Calculated properties

Ba3SeO6 (R-3, #148) by HSE06 hybrid DFT → theoretical band gap 4.67 eV
BaIn2O4 (P6_3, #173) by r2SCANh → theoretical band gap 2.87 eV; vs observed: BaIn2O4 (monoclinic, P21/c): band gap 2.8 eV (powder, diffuse reflectance)
Rb2Pd3Se4 (Fddd, #70) by HSE06 hybrid DFT → theoretical band gap 1.62 eV
CuGaSnS4 (I-4, #82) by HSE06 hybrid DFT → theoretical band gap 2.09 eV
NaGdTiO4 (Pbcm, #57) by HSE06 hybrid DFT → theoretical band gap 4.23 eV
AgHg2AlSe4 (I-42m, #121) by r2SCAN+rVV10 → theoretical band gap 0.42 eV
Ag2BeSnSe4 (I-42m, #121) by HSE06 hybrid DFT → theoretical band gap 0.77 eV
CuNbO3 (C2/m, #12) by DD-r2SCANH with spin-orbit coupling → theoretical band gap 2.48 eV; vs observed: band gap 2.0 eV (approximate value)
Ba4PdO6 (R-3c, #167) by HSEsol → theoretical band gap 2.98 eV
luzonite-type In0.25Ga0.75As by HSE06 hybrid DFT → theoretical band gap 1.00 eV; vs observed: In0.25Ga0.75As (alloy, F-43m): band gap 1.18 eV (film, strained on GaAs, optical measurement)
TiVAl2 (P4/mmm, #123) by r2SCAN meta-GGA → theoretical band gap 0.00 eV
ScGaO3 (Pna2_1, #33) by DD-RSH-CAM with spin-orbit coupling → theoretical band gap 6.73 eV
ordered Cd0.75Zn0.25Te (P-43m, #215) by r2SCAN+rVV10 → theoretical band gap 1.28 eV
Ca3IrO6 (R-3, #148) by r2SCAN meta-GGA → theoretical band gap 1.05 eV
half-Heusler TiPtGe (F-43m, #216) by an optimally tuned hybrid with spin-orbit coupling → theoretical band gap 1.27 eV
CaYO(BO3) (Pnma, #62) by G0W0 with spin-orbit coupling → theoretical band gap 7.02 eV
CdSiN2 (Pna2_1, #33) by HSE06 hybrid DFT → theoretical band gap 2.85 eV
Ca4ZnFe3Si8O24 (P2) by HSE06 hybrid DFT → theoretical band gap 3.65 eV
ordered ZnGe0.5Si0.5P2 (I-4, #82) by G0W0 with spin-orbit coupling → theoretical band gap 2.04 eV
TaNbO5 (Pnma, #62) by DD-r2SCANH with spin-orbit coupling → theoretical band gap 4.99 eV
ScAlO3 (scandium aluminate) (R-3, #148) by DD-RSH-CAM → theoretical band gap 8.11 eV
ErCoC (P4_2/mmc, #131) by r2SCAN meta-GGA (remark: 4f levels left out) → theoretical band gap 0.00 eV
Ba2Ti3O8 (P4bm, #100) by HSE06 hybrid DFT → theoretical band gap 5.47 eV
Li2CaHfF8 (I-4, #82) by HSE06 hybrid DFT → theoretical band gap 9.51 eV